Calculated properties

Crystal	Symmetry	Case	Functional	Remark	Result	lab value
ReMoTe₄	P6̄m2	-	SCAN	-	density of states within about 0.2 eV of the Fermi level 0.591 states/eV per atom	-
AlCuLa₂	P4/mmm	ε_[001] = -1%, uniaxial	PET-OMAD-S (machine-learned potential)	doubtful: it relaxed to a cell whose proportions differ from the given one's by over 8%	volume 24 Å³/atom	-
SnNi₃PbS₂	R3̄m	+2.4% biaxial (0001) strain at constant perpendicular cell length	rSCAN	-	density of states within about 0.2 eV of the Fermi level 0.475 states/eV per atom	-
Mg₄GeSiO₈	P3m1	-	r²SCAN	-	hole mass (harmonic mean over directions) 3.851 m_e	-
Al₄Sb₃Bi	Cm	-	PET-OMat-S (machine-learned potential)	without LO-TO splitting	highest zone-center phonon frequency 313 cm-1	-
PbZr3O4F6	Fm-3m	at 8 GPa	GGA-PBEsol	-	calculated band gap 2.6 eV	-
CrTaC₂	R3̄m	-	DFT-LDA	-	density 11.31 g/cm³; mean distance to the nearest neighbour 2.090 Å; lattice constant a 3.032 Å; lattice constant c 14.22 Å; mean distance from the Cr site to its 6 nearest neighbours 2.065 Å	-
rutile GeO2	P42/mnm	-	GGA-PBE	without LO-TO splitting	highest zone-center phonon frequency 787 cm-1	highest zone-centre phonon = 870 cm⁻¹ (rutile, single crystal, B2g, Raman)
TaWS₃Se	-	nanosheet	rev-vdW-DF2	-	calculated band gap 0.0 eV	-
Sc₄GeO₈	C2/m	-	r²SCAN	-	formation energy -3.3 eV/atom	-
PbCdSeTe	R3m	+3% uniaxial strain along [11-20]	GGA-PBEsol	-	volume 28 Å³/atom	-
ordered Nb₀.₄Ta₀.₆C	C2/m	-	GGA-PBE	-	volume 11 Å³/atom	-
Ru₈LaGd₂C₆	Fmmm	-	PBE+U	-	net magnetic moment 0.8 μB/atom	-
MoTaSTe₃	P3m1	uniaxial strain ∥ [11̄00]: -3.6%, transverse dimensions constant	rev-vdW-DF2	-	density of states within about 0.2 eV of the Fermi level 0.612 states/eV per atom; energy relative to the unstrained cell 13.85 meV/atom; uniaxial stress, positive in tension -5.041 GPa	-
ZrHfSnBaO₆	I4̄	-	r²SCAN	doubtful	hole mass (harmonic mean over directions) 1.154 m_e	-
Co₂RhPt	R3̄m	-	r²SCAN	-	density of states within about 0.2 eV of the Fermi level 1.031 states/eV per atom; mean Fermi velocity 3.667 10⁵ m/s; spin polarisation near the Fermi level -67.97 %; largest spin moment on one atom 2.075 μB	-
SnHfSr₂O₆	Fm3̄m	-	GGA-PBEsol	-	volume 14 Å³/atom	-
tetragonal TiPbO₃	P4mm	-	BLYP	-	energy relative to the R3m structure -35.62 meV/atom	-
ScInGa2O6	R3	-	GGA-PBE	-	mean electron effective mass 0.28 m_e	-
PtRh₅B₆	R32	ε_biax = -1% in the (0001) plane	r²SCAN	doubtful	density of states within about 0.4 eV of the Fermi level 0.221 states/eV per atom	-
ordered InSe₀.₇₅S₀.₂₅	P3m1	-	r²SCAN+D3(BJ)	-	density 5.251 g/cm³; mean distance to the nearest neighbour 2.614 Å; lattice constant a 3.983 Å; lattice constant c 33.52 Å; mean distance from the In site to its 4 nearest neighbours 2.657 Å	-
Ti₂CN	P4/mmm	uniaxial strain ∥ [100]: +1.6%, transverse dimensions constant	GGA-PBEsol	-	lowest optical phonon at the zone centre (negative if imaginary) 291.6 cm⁻¹	-
WTaAs₂	Pmm2	-3.6% biaxial (100) strain at constant perpendicular cell length	GGA-PBEsol	without LO-TO splitting	highest zone-center phonon frequency 310 cm-1	-
SnSe	-	nanosheet, in-plane εxx = εyy = +1%	GGA-PBEsol	without LO-TO splitting	highest zone-center phonon frequency 202 cm-1	-
ordered Nb₀.₅Ta₀.₅C	P4/mmm	-	GGA-PBE	-	density of states within about 0.2 eV of the Fermi level 0.340 states/eV per atom; mean Fermi velocity 8.560 10⁵ m/s; shear modulus (Hill average) 214.3 GPa; Young's modulus (Hill average) 523.5 GPa; elastic constant C11 587.9 GPa; elastic constant C12 220.9 GPa	-
BiP₃Se₂Te₄	Imm2	P = 6 GPa	PW91	-	density of states within about 0.2 eV of the Fermi level 0.519 states/eV per atom	-
Fe₂BiLaO₆	R3	-	CHGNet 0.3.0 (machine-learned potential)	-	lowest optical phonon at the zone centre (negative if imaginary) 73.86 cm⁻¹	-
Ti₂PbSrO₆	P4/mmm	-	MACE-MPA-0+D3(BJ) (machine-learned potential)	-	volume 12 Å³/atom	-
SnPbCs₂Br₆	P4/mmm	uniaxial strain ∥ [100]: +3.6%, transverse dimensions constant	GGA-PBE	-	mean distance to the nearest neighbour 3.227 Å; shortest distance from Sn to its first shell of neighbours 2.937 Å; longest distance from Sn to its first shell of neighbours 3.086 Å	-
Ge₂Si₂C	R3m	ε_biax = -2% in the (0001) plane	optB86b-vdW	-	density of states within about 0.2 eV of the Fermi level 0.200 states/eV per atom	-
ordered AlAs₀.₅Sb₀.₅	P3m1	ε_biax = -1% in the (0001) plane	GGA-PBEsol	-	volume 26 Å³/atom	-
rhombohedral Bi₂Se₃	-	ε_biax = -1% in the (0001) plane	PBE+D3(BJ)	-	volume 28 Å³/atom	unstrained Bi2Se3 (R-3m): volume = 28.38 Å³/atom (diffraction)